DFT results

Zr2CrMn2Fe (C2/m)
functional: rVV10
remark: doubtful: it includes the strain energy of another functional's geometry
formation energy from the elements: -0.17 eV atom⁻¹

LiBrF₂ (R3̄m, no. 166)
functional: HSE06
formation energy from the elements: -1.70 eV atom⁻¹

RbBrCl₂ (P6₃/mmc, no. 194)
functional: r2SCAN
formation energy from the elements: -1.23 eV atom⁻¹
measured: RbBrCl2 (phase not stated): formation enthalpy -116.2 kcal/mol (298 K)

LaAuIn₅ (P4/mmm, no. 123)
functional: r2SCAN
formation energy from the elements: -0.45 eV atom⁻¹

Cs2BaMnBr6 (P-3m1)
functional: PBEsol
formation energy from the elements: -1.72 eV atom⁻¹

NbTi₂C₂N (Amm2, no. 38)
functional: optPBE-vdW
formation energy from the elements: -0.64 eV atom⁻¹

TaZnBi (I4/mmm, no. 139)
functional: HSE06
formation energy from the elements: 0.03 eV atom⁻¹

Co₂NiIn₃ (C2/m, no. 12)
functional: BEEF-vdW
formation energy from the elements: 0.22 eV atom⁻¹

Be₃Zn₃Te₄Se₂ (P1, no. 1)
functional: r2SCAN
formation energy from the elements: -0.59 eV atom⁻¹

CaNb₂O₆ (C2/m, no. 12)
functional: BEEF-vdW
formation energy from the elements: -2.96 eV atom⁻¹
measured: CaNb2O6 (Pbcn): formation enthalpy -2664 kJ/mol (powder, 298.15 K)

ZnIn2SnN4 (I-42m)
functional: HSE06
formation energy from the elements: 0.07 eV atom⁻¹

Al₅P₂AsSb₂ (I4̄m2, no. 119)
functional: HSE06
formation energy from the elements: -0.48 eV atom⁻¹